At the TASK level, AgGaO2 in C2/m shows a calculated E_gap of 1.66 eV. Measurements on AgGaO2 (R-3m) find an optical gap of 2.4 eV (powder, optical onset).

According to DD-r2SCANH, ScGeTe3 in P-31m has a calculated E_gap of 1.03 eV.

According to DD-RSH-CAM+SOC, scheelite-type HfGeO4 has a calculated E_gap of 7.71 eV.

According to TPSS, TiAs in P-6m2 (-2% (0001) biaxial strain) has a calculated E_gap of 0.00 eV. In the lab, unstrained TiAs (P63/mmc) shows a band gap of 0 eV (metallic, no gap).

According to HSE, Ti4O in Pm-3m has a calculated E_gap of 0.00 eV.

According to HSE, CdHfN2 in R-3m (+1.6% (0001) biaxial strain) has a calculated E_gap of 2.73 eV.

At the HSE level, Sc2InN3 in I4/mmm (+2.25% (001) biaxial strain, out-of-plane dimension fixed) shows a calculated E_gap of 1.68 eV.

At the rVV10 level, ZrSnSe3Te in P3m1 (in the ZrPtSe3Te lattice) shows a calculated E_gap of 0.00 eV.

According to r2SCAN+rVV10, Be4SO3 in Amm2 has a calculated E_gap of 3.49 eV.

According to r²SCAN, CsK3H3Br in Pmmm has a calculated E_gap of 3.05 eV.

At the r2SCAN+D3(BJ) level, CsRbSn2O3 in R-3m (-0.8% biaxial strain in the (10-10) plane) shows a calculated E_gap of 1.30 eV.

At the vdW-DF3-opt2 level, Y3PSe2 in P-3m1 shows a calculated E_gap of 0.00 eV.